formula  space group  system  theory  remark  result  lab value
low cristobalite (SiO₂)  -  (001) facet, film thickness 8.8 Å  HSE06  -  electron affinity 4.02 eV  SiO2 (amorphous): electron affinity 0.9 eV (300 K, approximate)
Cd₂NF  R3̄m, no. 166  -  AM05  without LO-TO splitting  highest zone-center phonon frequency 400 cm⁻¹  -
ordered Zr₀.₅Ti₀.₅Si₂(110)  F222, no. 22  film thickness 6.4 Å  optB88-vdW  -  density of states within about 0.2 eV of the Fermi level 0.527 states/eV per atom  -
Y₂La₂N₃F₃  Pm, no. 6  -  PBE  -  lattice constant a 6.494 Å; lattice constant b 3.733 Å; lattice constant c 7.144 Å; density 5.327 g/cm³; mean distance to the nearest neighbour 2.333 Å; β of the conventional cell 93.31 °  -
ordered Ga₀.₆Al₀.₄As₀.₈Sb₀.₂  Cm, no. 8  point defect P_{As} (site 2 of 4), 1 of 12 replaced  PET-OMAD-S+D3(BJ) (machine-learned potential)  -  substitution energy -0.16 eV  -
Li6GeMoO8  P2  -  PBEsol  doubtful: it includes the strain energy of another functional's geometry  formation energy -2.11 eV per atom  -
Y₂TeO₆(101̄1)  R3̄, no. 148  film thickness 4.9 Å  PBEsol  -  calculated band gap 2.88 eV  -
tin platinum telluride SnPtTe₄  Imma, no. 74  -  r²SCAN  doubtful: it includes the strain energy of another functional's geometry  formation energy -0.26 eV per atom  -
Li₃PS₄(100)  I4̄2m, no. 121  film thickness 8.3 Å  r2SCAN+rVV10  -  electron affinity 3.56 eV  -
manganese zinc telluride MnZnTe₂  P4̄m2, no. 115  neutral point defect Va_{Mn}, 32-atom cell, μi = μi(pure element)  PET-OMat-S+D3(BJ) (machine-learned potential)  -  formation energy 0.68 eV  -
RuIn3  P42/mnm  -  HSEsol  -  calculated smallest direct gap 1.121 eV  -
Zn₂AsBr(112̄0)  R3m, no. 160  film thickness 8.1 Å  PBEsol+D3(BJ)  -  calculated smallest direct gap 1.363 eV  -
sodium iron nitride NaFeN  Cmc2₁, no. 36  neutral point defect Va_{Fe}, 24-atom supercell, -1% in-plane biaxial strain, (101̄0)-oriented in the ordered crystal's frame, pure-element reservoirs  PET-OMat-S (machine-learned potential)  -  formation energy 1.17 eV  -
LiSc2Pt  Fm-3m  -  PBEsol  -  volume 17.4 Å³ per atom  -
aluminum oxide Al₂O₃  R3m, no. 160  point defect Ge_{Al} (5-fold site), 1 of 14 replaced  LDA  -  largest spin moment on one atom 0.541 μB  -
ordered Sn₀.₂₅Ge₀.₇₅S  Pm, no. 6  neutral point defect Sn_{Ge} (site 3 of 3), 32-atom supercell  HSE06@PBE  -  calculated widest gap near the Fermi level 1.305 eV; calculated gap between filled and empty levels 1.305 eV  Sn0.25Ge0.75S (Pnma): band gap 1.4 eV (nanostructure, diffuse reflectance)
tin platinum selenide SnPtSe₄  C2/c, no. 15  -  PBE+D3(BJ)  -  volume 22.7 Å³ per atom  -
ordered GaTe₀.₅Se₀.₅  P6₃mc, no. 186  isolated sheet, layer count 4  r2SCAN+D3(BJ)  doubtful  mean electron effective mass 0.16 electron masses  -
TiTaGe2Si2  F222  -  PBEsol  -  formation energy -0.50 eV per atom  -
Sc2AlN3  C2/m  -  PBE  -  formation energy -1.59 eV per atom  -
HfTiN2BrCl  Pm  -  PBE+D3(BJ)  -  density 5.444 g/cm³; mean distance to the nearest neighbour 2.215 Å; lattice constant a 8.040 Å; lattice constant b 3.423 Å; lattice constant c 9.107 Å; β of the conventional cell 115.9 °  -
HfSSe  P2₁/m, no. 11  isolated sheet, layer count 3  r2SCAN+D3(BJ)  -  hole mass (harmonic mean over directions) 0.227 m_e  -
ordered Cs₀.₅K₁.₅PbO₃  Pm, no. 6  -  LDA  doubtful: it includes the strain energy of another functional's geometry  formation energy -1.51 eV per atom  -
Pb₂SeSO₆  Pm, no. 6  -  LDA  -  hole mass (harmonic mean over directions) 2.028 m_e; energy of mixing from PbSO3 and PbSeO3 in the P21/m structure -0.275 meV/atom  -
Bi2Sb2Se3Te3  -  neutral Te vacancy (next to 3 Bi) in a sheet, 20-atom cell, from the pure elements  PBE  -  formation energy 1.08 eV  -
TiWSi4  Amm2  (010) surface, 6.7 Å film  r²SCAN  doubtful: it includes the strain energy of another functional's geometry  surface energy 1.84 J/m²  -
ordered Zr₀.₅Ti₀.₅O₂(100)  I4̄m2, no. 119  film thickness 3.9 Å  PBE  -  mean distance to the nearest neighbour 1.912 Å; distance between the film's outermost nuclei 3.254 Å; shortest distance between two atoms 1.794 Å  -
ordered GaP₀.₂₅As₀.₂₅Sb₀.₅(010)  Cm, no. 8  film thickness 4.1 Å  rSCAN  doubtful: it includes the strain energy of another functional's geometry  surface energy 0.48 J/m²  -
ZrS  -  (110) film, about 8 Å thick, with O for the outermost S  PBEsol  -  calculated band gap 0.00 eV  -
Li₂PNO₆  R32, no. 155  -  r²SCAN  -  calculated widest gap near the Fermi level 3.279 eV; calculated gap between filled and empty levels 3.279 eV  -
tantalum niobium nitride Ta₂NbN₃  P6̄2m, no. 189  (101̄0) facet, film thickness 8.9 Å  PBE  -  surface energy 3.10 J/m²  -
ordered Hf₀.₅Ti₀.₅O₂  Pmc2₁, no. 26  -  PBEsol  -  volume 18.3 Å³ per atom  -